We ran DFT-PBE on a sheet of W3MoS7Te (+1.2% biaxial strain in its plane) and found that its average electron effective mass is 0.36 m₀. When YFe3Ni4O12 (yttrium iron nickel oxide) in Im-3 is calculated with DFT (r2SCAN), the magnetic moment per atom is 0.2 Bohr magnetons per atom. When CuCl (F-43m) is measured, the electron mass is 0.5 m_e (quoted handbook value). We ran DFT (LDA) on nantokite (CuCl) and found that its average electron effective mass is 0.19 m₀. When MgSnBi2 in R3m is calculated with DFT-PBE, the density is 6.066 g/cm3, the mean nearest-neighbour (NN) spacing is 2.902 angstrom, the a-axis length is 4.843 angstrom, the c lattice constant is 22.68 angstrom and the mean bond length between the Mg site and its 4 nearest neighbours is 2.875 angstrom. When Zr2Pb2P3Cl3 in P-6m2 is calculated with DFT-PBE (remark: without LO-TO splitting), the ω_max(Γ) is 315 cm-1. When a sheet of ZrTe5 (zirconium telluride) (+1.5% in-plane biaxial strain) is calculated with MACE-MPA-0 (machine-learned potential), the E_strain is 4.708 meV/atom and the average in-plane stress (tensile positive) is 1.041 N/m. When Ti2GaC MAX phase in P63/mmc is calculated with PET-OMAD-S (machine-learned potential), the atomic volume is 13 Å³ per atom. We ran DFT-PBE on Tb2Ni7Si3 in P6/mmm and found that its formation energy is -0.6 eV per atom. When ordered Cd0.5Zn0.5O in P3m1 (under +4.5% shear between [0001] and [1-100]) is calculated with DFT-PBE, the E_strain is 1.792 meV/atom and the shear stress component is 0.883 GPa. Experiment gives unstrained FeLiPO4 (olivine, Pnma) an ordered moment of 3.8 μB (for Fe, neutron diffraction). We ran DFT-PBE on FeLiPO4 in R-3 ((0001) biaxial strain, ε = +3%) (remark: not the ground state) and found that its highest spin magnetic moment among all atomic sites is 3.344 μ_B, its E_strain is 11.16 meV/atom and its average in-plane stress (σ_xx + σ_yy)/2 (tensile > 0) is 5.083 GPa. We ran SevenNet-0 (machine-learned potential) on Sr2CuCoO6 (strontium copper cobalt oxide) in P4/mmm (+2% uniaxial strain parallel to [100]) and found that its atomic volume is 12 Å³ per atom. We ran DFT (LDA) on BaTiO3 in Amm2 (-1.5% biaxial strain in the (010) plane) and found that its directionally averaged hole effective mass (harmonic mean) is 1.161 m₀. When Ga7PSb6 in R3m is calculated with PET-OMat-S (machine-learned potential), the bulk modulus B is 46 GPa. We ran DFT-PBEsol on FePtPdNi intermetallic in Pmmm and found that its magnetic moment per atom is 1.2 Bohr magnetons per atom. We ran DFT-PBE on Ga6PAs3Sb2 in P3m1 (on the lattice of In6PAs3Sb2) and found that its mean nearest-neighbour (NN) spacing is 2.697 angstrom and its Ga-site bond distance averaged over the first neighbor shell is 2.799 angstrom. When La2ScAlO6 (lanthanum scandium aluminum oxide) in P4/mmm (using the La2FeAlO6 cell parameters) is calculated with DFT-PBE, the mean nearest-neighbour (NN) spacing is 2.025 angstrom and the mean bond length between the Sc site and its 6 nearest neighbours is 1.970 angstrom.